* Cr5Si3 (I4/mcm): r2SCAN0 ΔHf -0.1 eV atom⁻¹ [experiment: formation enthalpy = -270 kJ/mol]
* zinc-blende InSb (F-43m): r2SCAN a-axis lattice constant 6.558 angstrom [experiment: a = 6.479 Å (zincblende)]
* diopside (CaMgSi2O6) (C2/c): revPBE+D3 (remark: of the electrons alone, at long wavelengths) real part of the refractive index 1.73, double refraction 0.0424 [experiment: refractive index = 1.67 (diopside, at 589 nm, anisotropic crystal), size of the birefringence = 0.03 (diopside, at 589 nm)]
* aluminum chloride oxide (AlOCl) (Pmmn): PBE0 computed Eg 8.0 eV
* Ba5Ta4O15 (P-3m1): r2SCAN ΔHf -3.3 eV atom⁻¹
* lanthanum(III) phosphate (LaPO4) (P21/c): r2SCAN+rVV10 computed minimum vertical gap between the valence and conduction bands 5.49 eV [experiment: band gap = 8.7 eV]
* Re3B (Cmcm): HSE06 atomic volume 12 Å³ per atom [experiment: volume = 12.21 Å³/atom (diffraction)]
* fcc strontium: AM05 c33 14.7 GPa, c44 14.0 GPa, c66 14.0 GPa [experiment: C44 = 9.9 GPa (from measured phonon spectra)]
* cubic SrTiO3 (Pm-3m): rVV10 effective isotropic shear modulus μ 110 GPa, polycrystalline Young's modulus E 272 GPa, isotropic Poisson's ratio 0.238, c11 319 GPa, c12 100 GPa, c13 100 GPa [experiment: shear modulus = 115 GPa, Young's modulus = 285 GPa, Poisson's ratio = 0.237, C11 = 311.6 GPa (cubic perovskite, single crystal, 295 K, resonant ultrasound spectroscopy), C12 = 102.5 GPa (single crystal, 293 K, ultrasonic)]
* La5Ge3 (P63/mcm): revTPSS atomic volume 30 Å³ per atom
* beta-Ti3Au (Pm-3n): BLYP ΔHf -0.4 eV atom⁻¹
* Cu3N (Pm-3m): r2SCAN0 a-axis lattice constant 3.797 angstrom [experiment: a = 3.8 Å (cubic)]
* PbBi2S4 (Pnma): optB86b-vdW atomic volume 25 Å³ per atom [experiment: volume = 24.86 Å³/atom (diffraction)]
* tetragonal dimanganese boride (I4/mcm): r2SCAN0 atomic volume 12 Å³ per atom [experiment: volume = 9.29 Å³/atom (diffraction)]
* B1 lithium chloride: LDA (remark: without LO-TO splitting) ω_max(Γ) 228 cm-1 [experiment: LiCl (Fm-3m): highest zone-centre phonon = 201 cm⁻¹ (film, far-infrared transmission)]
* C15 NdPt2: SCAN a-axis lattice constant 7.684 angstrom [experiment: a = 7.694 Å (C15 Cu2Mg type)]
* GdIn3 (Pm-3m): r2SCAN+D4 atomic volume 25 Å³ per atom
* CaCl2-type calcium dibromide (Pnnm): PBE+D3 ΔHf -2.1 eV atom⁻¹ [experiment: formation enthalpy = -682.8 kJ/mol]
* diiron arsenide (Fe2As) (P4/nmm): vdW-DF-cx longitudinal velocity of sound 5.14 km s⁻¹, transverse elastic wave velocity 2.24 km s⁻¹, Debye temperature (ΘD) 322 K [experiment: Debye temperature = 296 K (polycrystal, calorimetric, low-temperature specific heat)]
* BaIn2O4 (P21/c): PBE a-axis lattice constant 10.553 angstrom, unit-cell parameter b 5.914 angstrom, c lattice constant 14.646 angstrom, ∠(a, c) 110.09 deg
* YAu2 (I4/mmm): r2SCAN+D3 ΔHf -0.9 eV atom⁻¹ [experiment: formation enthalpy = -253.8 kJ/mol (high-temperature direct synthesis calorimetry)]
* alpha-strontium metatantalate: optB86b-vdW a-axis lattice constant 11.061 angstrom, unit-cell parameter b 7.651 angstrom, c lattice constant 5.620 angstrom [experiment: a = 11.013, b = 7.632, c = 5.621 Å (diffraction, on the paper's own axes)]
* L10 iron platinum (P4/mmm): revPBE+D3 longitudinal velocity of sound 4.94 km s⁻¹, transverse elastic wave velocity 2.74 km s⁻¹, Debye temperature (ΘD) 380 K [experiment: FePt (L1_0, P4/mmm): Debye temperature = 340 K (correlated Debye model)]
* Li2In2GeS6 (Cc): r2SCAN a-axis lattice constant 12.292 angstrom, unit-cell parameter b 7.159 angstrom, c lattice constant 12.241 angstrom, ∠(a, c) 110.06 deg [experiment: a = 12.165, b = 7.084, c = 12.131 Å (single crystal, 296 K, single-crystal diffraction, on the paper's own axes)]
* rock-salt columbium carbide: rVV10 (remark: without LO-TO splitting) ω_max(Γ) 498 cm-1 [experiment: zone-centre TO phonon = 17 THz (zone-centre optical mode, TO and LO not distinguished)]
* antifluorite dimagnesium silicide: RPBE static relative permittivity 24 [experiment: static permittivity = 18.8]
* thallium vanadium sulfide (Tl3VS4) (I-43m): optB88-vdW computed Eg 1.9 eV [experiment: band gap = 1.76 eV (cubic, photoconductivity)]
* rock-salt potassium hydride: rev-vdW-DF2 computed minimum vertical gap between the valence and conduction bands 3.41 eV
* YAG (yttrium aluminium garnet) (Ia-3d): rVV10 bulk modulus B 172 GPa [experiment: bulk modulus = 180 GPa]
* Fe7C3 (Pnma): HSE06 (remark: it relaxed far from the starting structure; perhaps far from converged in the k-mesh) effective isotropic shear modulus μ 71.6 GPa, polycrystalline Young's modulus E 184 GPa, isotropic Poisson's ratio 0.288, c11 161 GPa, c12 86.7 GPa, c13 115 GPa
* TmAu2 (I4/mmm): PBE c lattice constant 8.988 angstrom [experiment: a = 3.648, c = 8.9 Å (MoSi2 type)]
* YCl3 (C2/m): BEEF-vdW atomic volume 33 Å³ per atom [experiment: volume = 31.05 Å³/atom (diffraction)]